Computed values

When BaCuMnTe3 (P21/m) (on the lattice of BaCuMnSe3) is calculated with PBEsol, the average nearest-neighbor distance is 2.654 Å and the average distance from the Te site to the atoms in its nearest-neighbour shell is 2.583 Å.
We ran r2SCAN on NbRuCoPt (Pmmm) and found that its lattice constant a is 3.742 Å, its cell length b is 3.771 Å, its lattice constant c is 3.956 Å, its ρ_calc is 13.33 g/cm³, its average nearest-neighbor distance is 2.656 Å and its shortest Nb–neighbor distance in the first coordination shell is 2.656 Å.
When RuGe (C2/m) (under uniaxial strain of +1% in the [001] direction) is calculated with optPBE-vdW, the calculated band gap E_g is 0.00 eV. In experiments on unstrained RuGe (B20 cubic, P213), the band gap is 0.15 eV (ceramic, electrical resistivity).
When BeIn2SiN4 (I-42m) is calculated with HSE06, the calculated minimum direct band gap is 2.611 eV.
We ran r2SCAN+D3(BJ) on SiSe2 (Ibam) (remark: doubtful: it relaxed to a cell whose proportions differ from the given one's by over 8%) and found that its volume per atom is 28.0 A^3/atom. Measurements on SiSe2 (Ibam) find a volume of 28.28 Å³/atom (diffraction).
When Cs3NbO8 (I-42m) is calculated with PBEsol, the calculated minimum direct band gap is 3.033 eV.
We ran PBEsol on Mn3Cu (Pmmn) (under uniaxial strain of -1.5% in the [001] direction) (remark: doubtful) and found that its calculated band gap E_g is 0.00 eV.
We ran PBEsol on MnGe2 (I4/mcm) and found that its volume per atom is 14.1 A^3/atom.
When Ti4SnS7Se3 (P3m1) is calculated with r2SCAN+D3(BJ), the ρ_calc is 4.114 g/cm³, the average nearest-neighbor distance is 2.476 Å, the lattice constant a is 3.507 Å, the lattice constant c is 29.23 Å and the average of the 6 shortest interatomic distances from the Ti site is 2.466 Å.
We ran PET-OMat-S (machine-learned potential) on Ag2HgGeSe4 (Pmn21) ((001) biaxial strain, ε = +1%) and found that its volume per atom is 27.9 A^3/atom.
When Pt5Zn3 (Pbam) (at the lattice parameters of Pt5Al3) is calculated with PBEsol, the bulk modulus B is 213 GPa.
When Al2Ge2Te7 (C2/m) (at the lattice parameters of Ga2Ge2Te7) is calculated with HSE06, the calculated band gap E_g is 0.00 eV.
When RuNiCu (Imm2) (pressure: 7.5 GPa) is calculated with r2SCAN, the volume per atom is 11.6 A^3/atom.
When WRuCoSi3 (Pmm2) is calculated with M11-L, the DOS near E_F (about ±0.2 eV) is 0.384 states/eV per atom.
When InSiO3 (P-31m) (under uniaxial strain of -1% in the [1-100] direction) is calculated with HSE06, the calculated minimum direct band gap is 3.561 eV, the directionally averaged hole effective mass (harmonic mean) is 0.965 m_e, the strain energy is 0.926 meV/atom and the uniaxial stress (tension positive) is -2.068 GPa.
When TiNi6Al (Pmm2) is calculated with PET-OMat-S (machine-learned potential), the lowest zone-centre optic mode frequency (negative when imaginary) is 126.8 1/cm.
We ran HSE06 on LaIrGe2 (Cmcm) and found that its calculated band gap E_g is 0.00 eV.
When CsCaBiBr6 (P-31c) is calculated with HSE06, the calculated band gap E_g is 4.62 eV.
We ran MACE-MPA-0 (machine-learned potential) on CaIn3 (Pm-3m) (at the lattice parameters of CaPb3) and found that its speed of sound (longitudinal, polycrystalline) is 2.555 km s⁻¹, its shear sound speed (polycrystalline) is 1.488 km s⁻¹ and its Debye temperature Θ_D from the average sound velocity is 157.6 K.
When BaYSe2Cl (P4/mmm) is calculated with PBEsol, the C13 is 14.29 GPa, the C33 is 122.3 GPa, the C44 is 12.95 GPa, the Poisson's ratio from the Hill-averaged bulk and shear moduli is 0.289, the speed of sound (longitudinal, polycrystalline) is 4.241 km s⁻¹ and the shear sound speed (polycrystalline) is 2.310 km s⁻¹.
We ran PET-OMat-S+D3(BJ) (machine-learned potential) on In2AlAs3 (Imm2) and found that its lowest zone-centre optic mode frequency (negative when imaginary) is 50.45 1/cm.
We ran HSE06 on TiMo2Al2 (P4/mbm) and found that its calculated band gap E_g is 0.00 eV.
We ran r2SCAN+D3(BJ) on C14H4Te12 (P-1) (pressure: 1.5 GPa) and found that its volume per atom is 19.2 A^3/atom.
When CaAgAs (P-6m2) is calculated with LDA, the DOS near E_F (about ±0.2 eV) is 0.277 states/eV per atom, the average Fermi velocity is 4.248 10⁵ m/s, the polycrystalline shear modulus in the Voigt-Reuss-Hill approximation is 29.46 GPa, the Young's modulus E in the Hill approximation is 76.97 GPa, the C11 is 149.5 GPa and the C12 is 86.88 GPa.
We ran HSE06 on Ag2SiSe3 (P21/c) and found that its calculated band gap E_g is 1.75 eV.
We ran r2SCAN on Cr5Ir (P4/mmm) ((100) biaxial strain, ε = -1%) (remark: doubtful) and found that its magnetic moment is 0.50 Bohr magnetons per atom.
When C4Cl3CoO4Ge (R3) (on the lattice of C4Cl3CoO4Si) is calculated with PET-OMAD-S+D3(BJ) (machine-learned potential), the polycrystalline shear modulus in the Voigt-Reuss-Hill approximation is 3.79 GPa, the Young's modulus E in the Hill approximation is 9.97 GPa, the C11 is 14.14 GPa, the C12 is 8.79 GPa, the C13 is 2.82 GPa and the C33 is 24.01 GPa.
When C4H12Si (Pnma) (pressure: 6 GPa) is calculated with HSE06+D3, the calculated minimum direct band gap is 8.016 eV.
When NaIn3As2S2 (P-4m2) is calculated with BEEF-vdW (remark: doubtful: the gap is so narrow that the bands may be inverted), the electron effective mass is 0.04 m_e.
When CdZn5Se4Te2 (P31m) ((0001) biaxial strain, ε = -0.8%) is calculated with HSE06, the volume per atom is 25.7 A^3/atom.
We ran PBEsol on Cu2CoSnS4 (Fmm2) (-3% [010] uniaxial strain, lateral dimensions fixed) and found that its largest on-site spin moment is 1.789 μ_B, its strain energy is 7.664 meV/atom and its uniaxial stress (tension positive) is -4.190 GPa.
When Ga4BP5 (R3m) (pressure: 6 GPa) is calculated with r2SCAN+D3(BJ), the electron effective mass is 0.25 m_e.